crystal, space group, system, method, result
HfSb, "Cmcm, No. 63", -, r²SCAN, shear modulus 64 GPa; Young's modulus 159 GPa
YBi2O4Br, "P4/mmm, No. 123", -, HSE, calculated least direct gap 2.82 eV
Fe2Co3Ge(10-14) surface, "P-3m1, No. 164", -, RPBE, adsorption energy of O by RPBE -0.40 eV; adsorption energy of C by RPBE 1.45 eV; adsorption energy of C less that of O by RPBE 1.85 eV
MgSnP2, I-42d, -, r²SCAN, density 3.41 g/cm³; energy above competing phases -9 meV/atom; cohesive energy 3.35 eV/atom
ZrTa2C2, "Immm, No. 71", -, r²SCAN+rVV10, bulk modulus 223 GPa
HfMn3, "P3m1, No. 156", -, r²SCAN, shear modulus 83 GPa; Young's modulus 187 GPa
NbMo4Si3(411) surface, "I4/mcm, No. 140", -, r²SCAN, work function 4.25 eV
Nb2OF8, "C2/m, No. 12", -, r²SCAN, volume 13.7 Å³ per atom
PbGe7O16, "Immm, No. 71", -, r²SCAN, density 6.81 g/cm³; energy above competing phases 61 meV/atom; cohesive energy 4.80 eV/atom
FeB2O4, "Pbcn, No. 60", -, r²SCAN, energy of formation -2.15 eV per atom
kotulskite (PdTe), "P63/mmc, No. 194", "(0001) face, slab: large", RPBE, adsorption energy of H by RPBE 0.31 eV; adsorption energy of S by RPBE 0.01 eV; adsorption energy of H less that of S by RPBE 0.30 eV
Sr3SbBO3, "P63/mmc, No. 194", -, r²SCANh, net moment 0.00 μB per atom
DyZnPO, "R-3m, No. 166", -, r²SCAN, volume 16.4 Å³ per atom
MgMnGe(001) surface, "P4/nmm, No. 129", -, r²SCAN, work function 3.46 eV
BaTeS3, "Pnma, No. 62", -, HSE, calculated least direct gap 2.95 eV; calculated band gap with spin-orbit coupling 2.68 eV
ZnInAlO4, Cmcm, -, "a hybrid's calculation of manganese's light (HSE06 ΔSCF on r²SCAN+U's structure, scaled to measurement)", energy of Mn²⁺'s emission 2.201 eV
Y4C5, "Pbam, No. 55", -, GGA-PBEsol, net moment 0.00 μB per atom
Mg16NiC24, C2, no spin, r²SCAN, density 2.74 g/cm³; cohesive energy 5.06 eV/atom
SrGeTeO6(0001) surface, "P312, No. 149", -, r²SCAN+rVV10, surface energy 1.19 J/m²
LaRu3B2(11-21) surface, "P6/mmm, No. 191", -, r²SCAN, adsorption energy of whole H2O in r2SCAN -0.81 eV
LiDyPd6O8, Pm-3, -, r²SCAN, energy of formation -1.26 eV per atom
MgCdTe2, P-4m2, -, HSE, calculated least direct gap 2.36 eV; calculated band gap with spin-orbit coupling 2.08 eV
ordered In0.5Ga0.5Bi, "I-42d, No. 122", -, r²SCAN, bulk modulus 39 GPa
Hf3MnFe8, "R3m, No. 160", -, r²SCAN, energy of formation -0.21 eV per atom